Calculated properties

formula & space group & system & measured & functional & remark & result \\
\hline
tetragonal Pb₄S₂SeTe & P4mm & +4.5% uniaxial strain along [100] & - & HSE & - & calculated minimum direct energy gap 0.827 eV; energy relative to the unstrained structure 10.14 meV per atom; uniaxial tensile stress (negative in compression) 2.457 GPa \\
rhombohedral Pb₂Cd₃STe₄ & R3m & - & - & PET-OMAD-S (machine-learned potential) & - & formation energy from the elements -0.3 eV/atom \\
orthorhombic In₃Ga₂PAs₄ & Imm2 & - & - & HSE & - & calculated band-gap energy 0.7 eV \\
NaBr & P42/mnm & - & NaBr (Fm-3m): refractive index 1.64 (single crystal, at 589.3 nm); NaBr (NaCl type, Fm-3m): electronic permittivity 2.62 & r²SCAN & - & average high-frequency dielectric constant 2.179; n_avg (long-wavelength limit, mean over directions) 1.476; ne − no -0.001 \\
triclinic Ag₂Hg₂P₂Se₇S & P1 & - & - & r²SCAN & - & formation energy from the elements -0.2 eV/atom \\
CdI2-type SiS₂ & - & +0.75% uniaxial strain along [11-20] & unstrained SiS2 (I-42d): volume 21.34 Å³/atom (diffraction) & optB88-vdW & - & cell volume per atom 19 Å³/atom \\
monoclinic Sr₂Ge₄Sb₃As & Cm & - & - & r²SCAN & - & polycrystalline shear modulus in the Voigt-Reuss-Hill approximation 28.97 GPa; polycrystalline Young's modulus (Hill) 70.72 GPa; ν_VRH 0.221; speed of sound (longitudinal, polycrystalline) 3.845 km/s; speed of sound (shear waves, polycrystal) 2.303 km/s \\
rhombohedral YCuS₂ & R-3m & - & - & TASK & - & calculated band-gap energy 2.8 eV \\
trigonal CsAlBiH & P3m1 & - & - & GGA-PBEsol & - & orientationally averaged effective hole mass (harmonic average) 0.104 m₀; polycrystalline shear modulus in the Voigt-Reuss-Hill approximation 14.44 GPa; polycrystalline Young's modulus (Hill) 36.10 GPa; c11 58.30 GPa; c12 18.29 GPa \\
triclinic SrScF₅ & P-1 & - & - & PET-MAD-S 1.6 (machine-learned potential) & without LO-TO splitting & highest phonon wavenumber at q = 0 (without LO–TO splitting) 512 cm-1 \\
monoclinic Hg₅ZnS₅Te & Cm & - & - & r²SCAN & - & calculated band-gap energy 0.2 eV \\
trigonal CaMgVI₆ & P312 & +2% biaxial strain in the (0001) plane & - & HSE06+D3 & - & net spin moment 0.3 μB per atom \\
tetragonal Li₅PS & P4/mmm & - & - & BEEF-vdW & - & formation energy from the elements -1.0 eV/atom \\
monoclinic PbSbTe₃ & P2₁/m & - & - & HSE & - & N(E) within ~0.2 eV of EF 0.487 states/eV per atom \\
trigonal Zr₃S₂Se₄ & P3m1 & - & - & revTPSS & - & orientationally averaged effective hole mass (harmonic average) 0.270 m₀ \\
orthorhombic ZrTiHf₂O₈ & C222 & - & - & r²SCAN & without LO-TO splitting & highest phonon wavenumber at q = 0 (without LO–TO splitting) 836 cm-1 \\